First-principles data

Compound  Space group  System  Method  Remark  Result  experimental value
Si  No. 11  substitutional aluminum atom (AlSi) (site 7 of 9), 1 out of 36  r2SCAN  -  lattice constant a 6.671 angstrom; b 3.830 angstrom; unit-cell parameter c 14.86 angstrom; average of the 4 shortest interatomic distances from the doping site 2.440 angstrom; change in average atomic volume 0.703 %  -
TiSn4Se10  C2/m  sheet, 2 layers  HSE06+D3  -  CBM depth below vacuum 5.48 eV  -
MgZnO2  Pmma  Hg substituting for Zn (site 1 of 2), 1 in 8  HSE06  -  calculated widest gap in the density of states around E_F 3.181 eV; calculated electronic gap between occupied and empty levels 3.181 eV  MgZnO2 (alloy, P63mc): band gap 4.5 eV (film)
MgAgCl3  R-3  -  PET-MAD-S 1.6 (machine-learned potential)  -  mean atomic volume 22.3 Å3/atom  -
Cr1 Hf1 S2 Te2  No. 10  sheet, 2-layer  HSE06  doubtful: this k-mesh is coarse for a metal  work function Φ 5.72 eV  -
B11 TiAg  P4/nmm  (101) surface, 5.4 Å film  HISS  doubtful  average DOS within approximately ±0.2 eV of the Fermi level 0.884 states/eV per atom  -
Ba4 Br1 H1 N2  No. 166  neutral missing hydrogen atom (VH), 32-atom supercell  r²SCAN+D3(BJ)-ATM  -  total magnetization of the cell 1 μB; highest spin magnetic moment among all atomic sites 0.045 μB  -
Ge1 Rh1 Zr4  No. 97  -  PBEsol  -  wavenumber of the lowest-lying optical phonon at the Brillouin zone centre (negative if imaginary) 74.05 cm^-1  -
SbSeCl  R-3m  sheet, 1 layer  TASK  doubtful  CBM depth below vacuum 4.64 eV  -
Mg2Zn3S2Te3  Cm  neutral Te vacancy (site 2 of 3), 30-atom cell  M06-SX  -  calculated widest gap in the density of states around E_F 1.424 eV; calculated electronic gap between occupied and empty levels 1.424 eV  -
C4 Hf8 N1  No. 166  oxygen substitutional on carbon (OC) (site 1 of 2), 1 out of 8  SevenNet-0 (machine-learned potential)  -  substitution energy -3.48 eV  -
C2 Ge1 Nb4 Si1  No. 187  -  r2SCAN  -  lattice constant a 3.248 angstrom; unit-cell parameter c 12.38 angstrom  -